DFT results

Calculations on Ga5V4O16(PO4)·H2O (P1) with a fit to the RPA's screening (on r2SCAN's bands) yield an inverse screening length of 1.20 Å⁻¹. Calculations on La₃GeC (100) (#62) with r²SCAN yield a workfunction of 2.29 eV. With r²SCAN, we obtain for BiHf₁₅O₃₂ (#1) a formation energy per atom of -3.61 eV per atom. With r²SCAN, we obtain for BaLa2BC2O (Cmcm) a ρ_calc of 6.03 g/cm³, a ΔE vs. competing phases of 118 meV/atom, a cohesion energy of 5.91 eV per atom and a DOS(EF) of 0.37 per eV per atom. With HSE, we obtain for ordered ZnSe₀.₁₂₅S₀.₈₇₅ (#6) a calculated bandgap energy of 3.10 eV. With r²SCAN, we obtain for TaRhGe (#62) a magnetic moment of 0.00 Bohr magnetons per atom. With r²SCAN, we obtain for Ca₂₀Si₈O₃₃(CO₃)₃ (#1) a ΔE vs. competing phases of 49 meV/atom and a cohesion energy of 6.12 eV per atom. With r2SCAN+rVV10, we obtain for ThTeF₂ (#129) a formation energy per atom of -3.27 eV per atom. With r2SCAN+rVV10, we obtain for ordered In₀.₅Al₀.₅As (112̄3) (#160) a surface energy per unit area of 0.96 J/m^2. Calculations on LiMg₂InTe₄ (#82) with HSE06+D3 yield a magnetic moment of 0.00 Bohr magnetons per atom. With BEEF-vdW, on RPBE's structures, we obtain for Nb₇Pd₄Pt₁₂Au₄ (001) (#12) an energy of adsorption Ead of hydrogen at the BEEF-vdW level of 0.49 eV. Calculations on BeInAl2AsTeSe3 (P1) with r²SCAN yield a shear modulus G of 28 GPa and a Young's modulus (Y) of 69 GPa. Calculations on Mg₂IrZn (#225) with r2SCAN+rVV10 yield a bulk elastic modulus of 110 GPa. Calculations on MgIn4ON4 (Cmc21) with r2SCAN+rVV10 yield a bulk elastic modulus of 136 GPa. With r²SCAN, we obtain for rhombohedral ErOF a shear modulus G of 76 GPa and a Young's modulus (Y) of 196 GPa. In the lab, Mn3Al2Si3O12 (Ia-3d) shows a bulk modulus of 177.6 GPa (isothermal). Calculations on Mn3Al2Si3O12 (Ia-3d) with r2SCAN+U yield a bulk elastic modulus of 179 GPa.